First-principles data

Crystal; Symmetry; System; Functional; Result; experiment
orthorhombic C2HoNi; No. 38; -; r2SCAN meta-GGA; V/N 11.9 Å3/atom; volume 11.90 Å³/atom (diffraction)
H|Ge2|CN at +3% strain with 19×10¹² holes per cm²; -; -; VASP (PBE, rigid bands); "ΔEg (Stark) -44 meV; Vg -1.57 V"; -
UFe2GeSi; I4mm; -; r2SCAN meta-GGA; magnetic moment per atom 0.47 μ_B/atom; -
as-grown Si:B (B concentration 10^20.42 cm⁻³, growth at 1200 °C); -; -; HSE (25% exact exchange in Si, 33% in Ge); acceptor level above the valence band maximum 0.0283 eV; -
Cu3Au-type PbPt3; -; (110) facet; r2SCAN+rVV10; surface energy 1.54 J/m2; -
B2 PdBe; Pm-3m; -; GGA-PBE; E_form -0.58 eV/atom; -
monoclinic BF6Tl; No. 4; gap: HSE06, wavelength: 589, thickness: 500; HSE06 (with r2SCAN's spin-orbit coupling added); "calculated SOC-corrected band gap 3.80 eV; calculated difference between the minimum direct and fundamental band gaps including spin–orbit coupling 0.00 eV"; -
monoclinic F8SbTl; No. 4; (001) facet; band alignment in G0W0 (on r2SCAN's bands); "G₀W₀ ionisation potential (IP) 12.92 eV; E_vac − E_CBM (G0W0, most stable face) 7.62 eV"; -
RbK3Se4; C2; -; r2SCAN+rVV10; E_form -1.08 eV/atom; -
monoclinic Ba2NPZn; No. 11; (10-1) facet; HSE06, with the vacuum from r2SCAN; "IP_HSE06 2.28 eV; EA (HSE06) 0.85 eV"; -
rock-salt BaS; No. 225; gap: HSE06, wavelength: 589, thickness: 500; r2SCAN meta-GGA; calculated EP at the smallest direct gap 2.25 eV; -
hexagonal O9Ra3W2; No. 194; -; r2SCAN meta-GGA; E_form -2.86 eV/atom; -
ZrVSe; I4/mmm; -; r2SCAN+rVV10; V/N 16.5 Å3/atom; -
F-Si-CH2-Si(O)-NH2 dimer structure at a strain of −1%; -; -; GGA-PBE; "combined strain and steric hindrance energy 0.99 eV per dimer; E_ion 3.89 eV"; -
LaAuAl3; I4mm; (103) surface; GGA-PBE; surface energy 1.24 J/m2; -
tetragonal BeCaPt; No. 109; (101) facet; r2SCAN+rVV10; surface energy 1.25 J/m2; -
KSbO2; C2/c; -; r2SCAN meta-GGA; "EST(h⁺) 0.36 eV; position of the hole polaron level relative to the valence band edge 1.10 eV"; -
Me2Ge(NHMe)2 at 330 °C; -; -; PySCF (B3LYP, small basis); "transition state energy ETS on the oxide surface 0.14 eV; reaction energy on the oxide surface -0.58 eV; log₁₀ of the selectivity S for oxide 8.92; log10 of the exposure required to coat the hole, in Pa·s 3.67"; -
RhIn (B2) at In richness 0.7; -; -; PBE surface energies in the Wulff construction; "{100} area fraction 0.000 %; dominant facet fraction 33.7 %"; -
tetragonal F2LaOTl; No. 129; (001) facet; r2SCAN+rVV10; "semi-local DFT ionization potential (IP) 4.95 eV; electron affinity Eea calculated with a semilocal XC functional 2.13 eV"; -
rhombohedral CsLuS2; No. 166; -; r2SCAN+rVV10; V/N 27.3 Å3/atom; -
monoclinic H3N3Th2; No. 8; -; r2SCAN+rVV10; E_form -1.12 eV/atom; -
orthorhombic BePt; No. 63; (021) facet; GGA-PBE; work function 4.50 eV; -
CuBr–CuI mixed crystal with 50% CuI and Li impurities at a density of 10^16.35 cm⁻³ (growth conditions: 225 °C, anion share 0.95); -; -; HSE (33% exact exchange) defect energies in mass action; log₁₀ of the valence-band hole concentration in cm⁻³ 19.94; -